| Formula | Symmetry | Case | Functional | Remark | Result | measured |
|---|---|---|---|---|---|---|
| LuAu2In | Fm-3m | -3% biaxial strain in the (001) plane | DFT (r2SCAN) | - | density of states N(E) averaged over approximately E_F ± 0.2 eV 0.359 states/eV per atom; average Fermi velocity 9.056 10⁵ m/s; elastic strain energy 6.677 meV atom⁻¹; average in-plane stress (tensile positive) -1.862 GPa | - |
| HgCd3SeTe3 | R3m | - | PET-OMat-S (machine-learned potential) | - | formation enthalpy -0.4 eV atom⁻¹ | - |
| GeSi5C6 | P31m | - | DFT (PBE) | - | lowest optical-branch frequency at the BZ center (negative for an imaginary mode) 222.0 cm^-1; mean high-frequency relative permittivity 7.271; n_∞ (orientational average) 2.696; n_e − n_o 0.064 | - |
| HfSiGe2 | R3m | - | DFT (PBEsol) | doubtful | density of states N(E) averaged over approximately E_F ± 0.2 eV 0.331 states/eV per atom | - |
| 14H-carborundum | - | +0.5% isotropic strain within the (10-10) plane | DFT (PBE) | - | theoretical electronic band gap 1.7 eV | unstrained SiC (hexagonal, P63mc): band gap = 2.86 eV (single crystal) |
| AcCl3 | P63/m | on the lattice of AcBr3 | hybrid DFT (HSE06) | - | theoretical electronic band gap 6.4 eV | - |
| wurtzite GaN | P63mc | +1.5% shear strain between [1-100] and [0001] | Stillinger-Weber (force field) | without LO-TO splitting | highest-frequency Γ mode without LO–TO splitting 868 cm^-1 | unstrained GaN (P63mc): highest zone-centre phonon = 692 cm⁻¹ (300 K, inelastic x-ray scattering) |
| Cd2Hg2ZnTe5 | Imm2 | - | DFT (LDA) | - | Debye temperature derived from elastic moduli 155.3 K | - |
| WTaSe4 | P-6m2 | - | DFT (PBE) | doubtful: it includes the strain energy of another functional's geometry | formation enthalpy -0.7 eV atom⁻¹ | - |
| ordered In0.5Sc0.5N | P3m1 | P3m1 ordering, 12% unlike pairs | PET-MAD-S 1.6 (machine-learned potential) | - | relative energy vs. the P3m1 ordering with 25% heteroatomic pairs -13.33 meV atom⁻¹ | - |
| rhombohedral barium metatitanate | - | -3% isotropic strain within the (0001) plane | DFT (PBE) | - | cell volume per atom 13 A^3/atom | unstrained BaTiO3 (R3m): volume = 12.83 Å³/atom (diffraction) |
| CrLaGe3 | P63/mmc | +3% (10-10) biaxial strain, out-of-plane dimension fixed | DFT (LDA) | - | total magnetic moment per atom 0.2 μB per atom | unstrained CrLaGe3 (hexagonal, P63/mmc): saturation moment per atom = 0.25 μB |
| InGaPSb | R3m | - | optB88-vdW | - | cell volume per atom 29 A^3/atom | - |
| Ni2La3 | R-3 | - | PET-OMat-S (machine-learned potential) | - | C44 6.98 GPa; ν_H 0.425; longitudinal sound velocity v_l (polycrystalline) 2.736 km/s; speed of sound (shear waves, polycrystal) 0.988 km/s; Debye temperature derived from elastic moduli 113.5 K | - |
| Zn2MgS2Te | Imm2 | - | MACE-MPA-0 (machine-learned potential) | - | lowest optical-branch frequency at the BZ center (negative for an imaginary mode) 45.70 cm^-1 | - |
| Y2TaNbO8 | C2 | -0.75% uniaxial strain along [001] | DFT (r2SCAN) | - | theoretical electronic band gap 4.1 eV | - |
| B33 PtHf | Cmcm | - | DFT (r2SCAN) | without LO-TO splitting | highest-frequency Γ mode without LO–TO splitting 157 cm^-1 | - |
| cubic perovskite yttrium monoaluminate | Pm-3m | - | HSE06@PBE | - | theoretical minimum vertical band gap 5.375 eV | - |
| PtMo2TiTe8 | Pmm2 | - | DFT (LDA) | - | density of states N(E) averaged over approximately E_F ± 0.4 eV 0.274 states/eV per atom | - |
| NiCoFe | I4mm | - | DFT (r2SCAN) | - | total magnetic moment per atom 1.8 μB per atom | Fe0.3333Co0.3333Ni0.3333 (alloy, Fm-3m): saturation moment per atom = 1.7 μB (5 K, SQUID magnetometry) |
| TiSiC2 | P3m1 | - | DFT (PBE) | - | cell volume per atom 12 A^3/atom | - |
| AlGa3In4N8 | P3m1 | -1% isotropic strain within the (11-20) plane | DFT (r2SCAN) | - | elastic strain energy 2.760 meV atom⁻¹; average in-plane stress (tensile positive) -3.066 GPa | - |
| Mg3Si2GeAs6 | P31m | - | DFT (r2SCAN) | - | density of states N(E) averaged over approximately E_F ± 0.4 eV 0.210 states/eV per atom | - |
| InBAsSb | R3m | - | PET-MAD-S 1.6 (machine-learned potential) | - | C11 135.3 GPa; C12 57.09 GPa; C13 7.31 GPa; C33 66.39 GPa; C44 -4.64 GPa | - |